Calculated properties

crystal	space group	case	functional	remark	result	measured
N6ScY5	C2/m	P_N defect (site 2 of 2), substituted fraction x = 1/24	PET-OMat-S (machine-learned potential)	-	substitution energy 2.11 eV	-
stannite-type CdCu2SnTe4	-	Al_Cd defect, substituted fraction x = 1/4	LDA	doubtful: it includes the strain energy of another functional's geometry	substitution energy -0.11 eV	-
Ga6NTi10	P-31m	Bi_Ti defect (site 2 of 3), substituted fraction x = 1/20	PBEsol	-	density of states within about 0.4 eV of the Fermi level 0.845 states/eV per atom	-
Nb6Mo5Rh	Immm	-	PET-OMat-S (machine-learned potential)	-	energy of formation -0.16 eV per atom	-
hexagonal TbH3O3	P63/m	(0001) surface, 7.0 Å film	r²SCAN	-	largest spin moment on one atom 5.937 μB	-
VSnO2	R-3m	(11-20) surface, 7.6 Å film	HSE03	-	largest spin moment on one atom 2.090 μB	-
La3Au2Si4	C2/m	-	PET-MAD-S 1.6 (machine-learned potential)	-	bulk modulus 78 GPa	-
cubic Cr2CuO4	-	-	SOGGA	-	density of states within about 0.4 eV of the Fermi level 0.561 states/eV per atom; spin polarisation near the Fermi level 98.29 %; largest spin moment on one atom 2.591 μB	Cr2CuO4 (Fddd): ordered moment 2.61 μB (for Cr, 2 K, neutron powder diffraction)
Pb3Pd8Sn	Pm	-	PET-MAD-S 1.6 (machine-learned potential)	-	energy of formation -0.34 eV per atom	-
Au2CaCuIn3Y2	Cm	Pd_Au defect, substituted fraction x = 1/6	r²SCAN+SOC	-	density of states within about 0.4 eV of the Fermi level 0.451 states/eV per atom	-
AlS9Ti8	Cc	middle dopant–dopant configuration	HSE06	doubtful: it includes the strain energy of another functional's geometry	interaction energy of the pair (negative for attraction) 0.122 eV	-
Al5NbRu6	Immm	-	PBEsol	-	energy of formation -0.64 eV per atom	-
Co2Hf2Ir	-	(100)-oriented film, ca. 10 Å thick, in the ordered crystal's own setting, outermost Co sites occupied by Ni	PBEsol	-	density of states within about 0.2 eV of the Fermi level 0.885 states/eV per atom	-
AgIn5La	P4/mmm	-	PBEsol	-	density of states within about 0.4 eV of the Fermi level 0.448 states/eV per atom	-
Mg3O8Sc2Si	Cm	-	HSE06	-	computed band gap 5.63 eV	-
InPd2Ti2	-	(100)-oriented film, roughly 11 angstroms thick, using the ordered phase's crystallographic axes	HSE06	doubtful: the cells may be in different spin or electronic states, so their differences needn't come from the stated change	density of states within about 0.2 eV of the Fermi level 0.670 states/eV per atom	-
H6KRhSr (110) surface	F-43m	d_slab = 8.1 Å	r²SCAN	-	surface energy 0.46 J/m²	-
CaGa2Ni2 (100) surface	I4/mmm	d_slab = 4.1 Å	LDA	-	work function 3.07 eV	-
Zr3NiCu2Al3	P-62m	(10-10) surface, 5.6 Å film	LDA	-	density of states within about 0.2 eV of the Fermi level 1.064 states/eV per atom	-
F2I2O6Sn	P21	-	RS-DDH	-	computed widest gap near the Fermi level 5.934 eV; computed gap between filled and empty levels 5.934 eV	band gap 4.08 eV
Ba2SeH2	P-3m1	(10-11) surface, 13.9 Å film	HISS	-	computed band gap 2.97 eV	-
ordered In0.5Ga0.5As	R-3m	-	MS1	-	density of states within about 0.4 eV of the Fermi level 0.489 states/eV per atom	-
alpha2-AlTi3	-	Pb_Ti defect, dopant: Pb, 5.56%	LDA	-	computed gap between filled and empty levels 0.000 eV	-
Br6Cs2NaTi (110) surface	Fm-3m	d_slab = 11.5 Å	HSE06	-	electron affinity 3.82 eV	-